Compound  Space group  Case  Functional  Remark  Result  expt.
monoclinic ZrGePbO6  P2  -  LAK  -  electron band mass 1.40 m₀  -
orthorhombic lanthanum orthoniobate  Cmmm  at 1.5 GPa  PBEsol  -  cell volume per atom 14.4 A^3/atom  LaNbO4 (C2/c) at ambient pressure: volume = 13.85 Å³/atom (diffraction)
zirconium titanium bismuth bromide (ZrTiBi2Br2)  -  free-standing 2D crystal  LDA  doubtful  magnetic moment per atom 0.00 μB per atom  -
ZrSi  Fm-3m  -  PW91  -  calculated E_gap 0.00 eV  ZrSi (B27, Pnma): band gap = 0 eV (metallic, no gap)
cuprite (red copper oxide)  -  +3% uniaxial strain along [111]  PBE  -  strain-induced change in total energy 0.760 meV atom⁻¹; uniaxial normal stress (compression negative) 0.508 GPa  -
LuNi5  P6/mmm  -1% uniaxial strain along [1-100]  PBE  -  a-axis length 4.808 Å; lattice constant c 3.965 Å; ρ 9.734 g/cm^3; mean nearest-neighbour (NN) spacing 2.469 Å; minimum distance from Lu to its nearest neighbors 2.770 Å; longest Lu bond length in the first coordination shell 3.135 Å  unstrained LuNi5 (P6/mmm): a = 4.834, c = 3.969 Å (diffraction)
monoclinic Ti-V-W-Mo compound Ti2V2WMo  C2/m  -  SevenNet-0 (machine-learned potential)  without LO-TO splitting  highest optical phonon frequency at Γ 205 cm^-1  -
Li2PtC2  P-3m1  +1% uniaxial strain along [11-20]  r2SCAN  -  strain-induced change in total energy 0.118 meV atom⁻¹; uniaxial normal stress (compression negative) 0.191 GPa  -